Simulation summary

Hf<sub>9</sub>Fe<sub>8</sub>Ni<sub>3</sub> [I4/m, #87] by PBE => highest spin moment of any atom 0.370 μ_B
Rb2NiAs2O7 [P21212] by PBE+U => highest spin moment of any atom 1.810 μ_B
Cs2Tl2MnO4 [P21/m] by PBE+U => highest spin moment of any atom 2.980 μ_B
EuPt4In2Al2 [P63/mmc] by PBE+U => highest spin moment of any atom 6.690 μ_B
SrMnS<sub>3</sub> [P6<sub>3</sub>mc, #186] by PBE => highest spin moment of any atom 2.773 μ_B
Sr<sub>2</sub>TiMnO<sub>6</sub> [P4/mmm, #123] by WC (remark: not the ground state) => highest spin moment of any atom 2.607 μ_B
Na<sub>2</sub>CoNiO<sub>3</sub> [C2/c, #15] by r²SCAN => highest spin moment of any atom 2.530 μ_B
rhombohedral Ba2LaRuO6 [R-3] by RPBE (remark: not the ground state) => highest spin moment of any atom 1.932 μ_B; vs lab value: Ba2LaRuO6 (P-1): ordered moment = 1.96 μB (powder, for Ru, neutron diffraction)
NiGa2S4 [C2/m], +1.5% uniaxial strain along [010] by rev-vdW-DF2 => highest spin moment of any atom 1.081 μ_B, energy relative to the unstrained structure 1.273 meV/atom, uniaxial stress (tension positive) 1.484 GPa
Co<sub>2</sub>TlF<sub>6</sub> [P1, #1] by r²SCAN => highest spin moment of any atom 2.780 μ_B
Mn<sub>2</sub>Os<sub>2</sub>O<sub>9</sub> [Fdd2, #43] by PBE+U => highest spin moment of any atom 4.480 μ_B
MgCoF<sub>4</sub> [Cmmm, #65] by PBE => highest spin moment of any atom 2.568 μ_B
NaTiSSe [Pmm2, #25], +3% biaxial strain in the (001) plane by r²SCAN => highest spin moment of any atom 0.926 μ_B
Cs3MnBr5 [I4/mcm] by TPSS => highest spin moment of any atom 4.290 μ_B
cubic Cs3CeF6 [Fm-3m] by PBE => highest spin moment of any atom 0.917 μ_B
Sr<sub>2</sub>MnGaO<sub>5</sub> [Ima2, #46] by r²SCAN => highest spin moment of any atom 3.750 μ_B; vs lab value: ordered moment = 3.16 μB (for Mn, neutron powder diffraction)